DFT results

| Formula | Symmetry | Method | Volume per atom [Å³/atom] | measured |
|---|---|---|---|---|
| NaLiMg2Sb2O8 | I-4 | r2SCAN meta-GGA | 11.9 | - |
| TlCl2 | I41/a | r2SCAN+rVV10 | 30.6 | - |
| Hf2NI2 | P-3c1 | r2SCAN+rVV10 | 22.3 | - |
| MnNiRh2Ga2 | Immm | r2SCAN meta-GGA | 13.2 | - |
| BaGd3YSi3O13 | P63 | r2SCAN meta-GGA | 13.1 | - |
| CsZr2W7Si18N36 | P-6m2 | r2SCAN meta-GGA | 13.6 | - |
| BiB2AsO6 | P1 | r2SCAN meta-GGA | 13.0 | - |
| SrCu2O4 | Pbcm | HSE06 hybrid DFT | 13.0 | - |
| Ba3Bi2(PO4)4 | C2/c | HSE06 hybrid DFT | 15.0 | volume 14.60 Å³/atom (diffraction) |
| Tm3Bi13O24 | P1 | r2SCAN meta-GGA | 15.9 | - |
| PtZn3 | Pm-3n | r2SCAN meta-GGA | 14.4 | - |
| Ti6Ta3Au4C6 | R-3m | r2SCAN meta-GGA | 13.2 | - |